Computed values

HSE06 gives Ga-site Sn (Sn(Ga)) (site 1 of 2) in monoclinic indium gallium arsenide (In5Ga2As7) (#8) (1 in 6) a computed ε(lowest unoccupied) − ε(highest occupied) of 0.000 eV.
HSE06 predicts that tetragonal GeO4V (110) (#109) (6.6 Å film) has an ionization potential of 7.64 eV.
PBEsol gives tetragonal Al3Ba2Ga12InSr2 (#107) an energy relative to the composition-weighted average of BaSrGa6Al2 and BaSrGa6In2 in their P4mm forms of 0.137 meV atom⁻¹.
vdW-DF-cx predicts that Ti-site Mn (Mn(Ti)) (site 5 of 5) in orthorhombic titanium vanadium silicide (Ti7VSi8) (#47) (1 in 14) has a N(E) within ~0.4 eV of EF of 0.658 states/eV per atom, a spin polarisation in the vicinity of the Fermi level of 0.52 %, a total spin magnetic moment of the cell of 2.863 μ_B and a highest spin moment of any atom of 2.399 μ_B.
PBEsol predicts that Sn5Ge4Si3 (Cm) has a N(E) within ~0.4 eV of EF of 0.189 states/eV per atom.
r2SCAN predicts that monoclinic yttrium iridium oxide (Y5Ir2O12) (#12) (remark: doubtful) has an atomic volume of 13.2 Å³/atom.
PBEsol gives hexagonal titanium niobium gallium carbide (Ti2Nb2GaC3) (#194) a compression modulus of 206 GPa.
PBEsol gives Ag substituting for Hg (site 1 of 2) in BeHg3S4 (I-42m) (1 in 24) an energy of substitution of 0.79 eV.
r2SCAN predicts that Sn7Ge2Si7 (P2) has a N(E) within ~0.4 eV of EF of 0.035 states/eV per atom.
r2SCAN gives a neutral O interstitial in La3Zn8In3 (C2/m) (28-atom cell) a largest host-atom relaxation distance of 0.209 angstrom.
PBEsol predicts that rhombohedral Co3Zn intermetallic (#166) has a total magnetic moment per atom of 1.10 μB per atom.
LDA predicts that 1T-TiS2 (P-3m1) has an atomic volume of 17.4 Å³/atom. Experiment gives TiS2 (P-3m1) a volume of 19.14 Å³/atom (diffraction).
r2SCAN+SOC gives Zn-site Al (Al(Zn)) (site 4 of 7) in monoclinic cadmium zinc sulfide (CdZn7S8) (#6) (1 in 14) (remark: doubtful: it includes the strain energy of another functional's geometry) an energy of substitution of 1.29 eV.
MVS predicts that Zr2Ni2In (Cmmm) has a N(E) within ~0.2 eV of EF of 0.658 states/eV per atom.
r2SCAN+D3(BJ) predicts that the (001) surface of monoclinic calcium pyroselenite (CaSe2O5) (#15) (5.4 Å film) has a computed bandgap of 4.23 eV.
WC gives the (100) surface of monoclinic VMo4 intermetallic (#12) (12.6 Å film) a N(E) within ~0.2 eV of EF of 0.727 states/eV per atom.
r2SCAN gives Te-site P (P(Te)) in orthorhombic titanium(II) telluride (TiTe) (#62) (1 in 16) an energy of substitution of -0.51 eV.
HSE06 gives the (311) surface of cubic MoCr intermetallic (#227) (3.6 Å film) (remark: doubtful) a work function φ of 4.23 eV.
r2SCAN+SOC gives the (010) surface of monoclinic La4RuAu intermetallic (#15) (12.7 Å film) a work function φ of 2.97 eV.
PBEsol predicts that cubic TaPtAl intermetallic (#216) has a computed bandgap of 0.55 eV.
PBEsol gives the (010) surface of Cs2Li3Br5 (C2/m) (4.3 Å film) a computed bandgap of 4.69 eV.
PBEsol predicts that the (110) surface of tetragonal NiCuZnAl intermetallic (#99) (4.1 Å film) has a work function φ of 4.63 eV.
r2SCAN gives a neutral Se vacancy (next to 2 In and 1 Sn) in InSnSe3 (P-1) (30-atom cell, from the pure elements) an energy of formation of 1.21 eV.
HSE06 predicts that cubic copper (Cu) (#225) has a N(E) within ~0.4 eV of EF of 0.256 states/eV per atom.